rhombohedral CoCu3Al3 in R3m, biaxially strained by -1.2% in the (0001) plane by LDA => magnetic moment 0.05 μB per atom
hexagonal Y2Mn2N3Cl3 in P-6m2 by PBE+U => magnetic moment 0.77 μB per atom
IrMoS4, sheet by PBEsol => magnetic moment 0.16 μB per atom
cubic FePb2TaO6 in Fm-3m, in the ScPb2TaO6 lattice by r2SCAN => magnetic moment 0.50 μB per atom
cubic Rb4VS4 in P-43m, biaxially strained by +2% in the (110) plane by r2SCAN => magnetic moment 0.11 μB per atom
VSnSe4, sheet, -1% uniaxial strain in its plane, at right angles to a shortest lattice vector by PBE (remark: doubtful) => magnetic moment 0.13 μB per atom
RbFe2TaO6 in Imm2 by r2SCAN => magnetic moment 0.00 μB per atom
rhombohedral FePd in R-3m by PBEsol => magnetic moment 1.62 μB per atom [measured: FePd (alloy, Fm-3m): saturation moment per atom = 1.685 μB (magnetic induction)]
orthorhombic SrCrBO4 in Ccc2 by PBE+U => magnetic moment 0.43 μB per atom
rhombohedral NiPtF6 in R-3, (0001) plane strained biaxially by +1.5%, remaining dimensions unchanged by LDA+U => magnetic moment 0.25 μB per atom [measured: unstrained NiPtF6 (LiSbF6 type, R-3): saturation moment per atom = 0.136 μB (4.2 K, magnetization vs 1/H)]
tetragonal Fe2Co3Ni3 in P-4m2 by vdW-DF-cx => magnetic moment 1.46 μB per atom
trigonal PtNiCo3 in P3m1, in the PtNiAl3 lattice by AM05 => magnetic moment 1.31 μB per atom